Computed values

According to HSEsol, the (010) surface of rhombohedral Cd2Pb2Se5Sn [R-3m] (film thickness 8.4 Å) has a computed direct gap Eg,dir of 1.526 eV.
According to PET-OMat-S (machine-learned potential), a neutral Ti vacancy (V_Ti) (site 4 of 5) in monoclinic ordered Hf0.375Ti0.625Si [Pm] (32 atoms per supercell, pure elements as reference) has a defect formation energy of 3.15 eV.
According to MS1, the (101) surface of tetragonal Ru5Sc4Zr [P4/mmm] (film thickness 12.5 Å) (remark: doubtful: it includes the strain energy of another functional's geometry) has a surface energy per unit area of 2.43 J/m2.
At the r2SCAN level, a (101)-cut slab of CaPt5Y4 (roughly 10 Å in thickness, a {510} face of the cubic parent, outermost platinum substituted with palladium) shows a computed VBM–CBM gap of 0.00 eV.
According to HISS, the (100) surface of tetragonal ordered LaSe0.8S0.2 [I4/mmm] (film thickness 8.5 Å) (remark: doubtful) has an electronic density of states near the Fermi level (within about 0.2 eV) of 0.504 states/eV per atom.
According to PBEsol, a Na atom occupying an Ag lattice site (Na_Ag) in orthorhombic AgAlO2 (substituted fraction x = 1/8) has an energy of substitution of -2.89 eV.
At the HSEsol level, NiAs-type CuSn [P63/mmc] shows a cell volume per atom of 18.2 Å³ per atom. Measurements on it find a volume of 19.33 Å³/atom (diffraction).
According to LDA, neutral antisite C on the N sublattice (C_N) in rhombohedral CN3S3Sc8 [R-3m] (60-atom supercell) has an electronic density of states near the Fermi level (within about 0.4 eV) of 0.373 states/eV per atom.
At the PBEsol level, tetragonal AuKO2Rb4Te [P4/mmm] shows an average electron effective mass of 0.87 m₀.
At the r2SCAN level, a Cr atom occupying a Ge lattice site (Cr_Ge) in CuAl2-type FeGe2 (substituted fraction x = 1/16) (remark: doubtful) shows a net spin magnetisation per cell of 16.89 μ_B.
According to r²SCAN+D3(BJ), neutral antisite Si on the Zn sublattice (Si_Zn) in rhombohedral N2SiZn [R3m] (28 atoms per supercell, pure elements as reference) has a defect formation energy of -0.70 eV.
At the LDA level, a neutral Se interstitial (Se_i) in trigonal ordered GaTe0.125Se0.625S0.25 [P3m1] (48 atoms per supercell, pure elements as reference) (remark: doubtful: it includes the strain energy of another functional's geometry) shows a defect formation energy of 0.58 eV.
According to HSE06, neutral antisite P on the Sb sublattice (P_Sb) (site 2 of 2) in rhombohedral Al7As3P2Sb2 [R3m] (56-atom supercell) has a computed largest eigenvalue gap in the neighborhood of the Fermi level of 1.029 eV and a computed energy gap between occupied and unoccupied states of 1.029 eV.
According to LDA, the (101) surface of tetragonal AlCa4Sn3 [I4/mcm] (film thickness 13.3 Å) has an electronic density of states near the Fermi level (within about 0.2 eV) of 0.323 states/eV per atom.
According to PBEsol, a Rh atom occupying a vanadium lattice site (Rh_V) in monoclinic LuO4V [C2/c] (substituted fraction x = 1/4) (remark: doubtful) has a computed largest eigenvalue gap in the neighborhood of the Fermi level of 0.948 eV. As measured, undoped LuO4V (I41/amd) has a band gap of 3.79 eV (normal-incidence reflectance maximum).
According to r²SCAN+D3(BJ), a neutral O interstitial in Li3NbO4 [Pmn21] (32-atom cell) has a computed largest eigenvalue gap in the neighborhood of the Fermi level of 4.531 eV and a computed energy gap between occupied and unoccupied states of 4.531 eV.
At the TASK level, monoclinic ordered Y2Si0.5Ge0.5Te [P2/m] shows an electronic density of states near the Fermi level (within about 0.4 eV) of 0.076 states/eV per atom.
At the PBEsol level, monoclinic BNi [C2/c] shows an electronic density of states near the Fermi level (within about 0.4 eV) of 0.474 states/eV per atom.
At the r2SCAN level, CsRbLi2SiO4 [P-1] shows a mean nearest-neighbour (NN) distance of cesium for a coordination number of 5 of 3.084 Å.
At the sX-LDA level, tetragonal AgAl2CuS4 [I-42m] shows a computed VBM–CBM gap of 2.43 eV.
According to PBEsol, a Hg atom occupying a Ga lattice site (Hg_Ga) in triclinic Ag3Ca3Ga [P-1] (substituted fraction x = 1/4) has an energy of substitution of -0.02 eV.
At the r2SCAN level, a C atom occupying a N lattice site (C_N) (next to 4 Sc and 2 Y) in orthorhombic N3Sc2Y [Pmmn] (with 2.78% carbon) (remark: doubtful: the moment doesn't fit the electron count, so bands are partly filled on this k-mesh) shows a net spin magnetisation per cell of 0.705 μ_B and a maximum local spin moment of 0.255 μ_B.
At the HSE12 level, monoclinic Au5Zn2 [C2/c] shows an electronic density of states near the Fermi level (within about 0.4 eV) of 0.202 states/eV per atom.
According to PBEsol, neutral antisite Ga on the Sb sublattice (Ga_Sb) in triclinic ordered In0.6Ga0.4P0.8Sb0.2 [P1] (40 atoms per supercell, pure elements as reference) has a defect formation energy of 1.35 eV.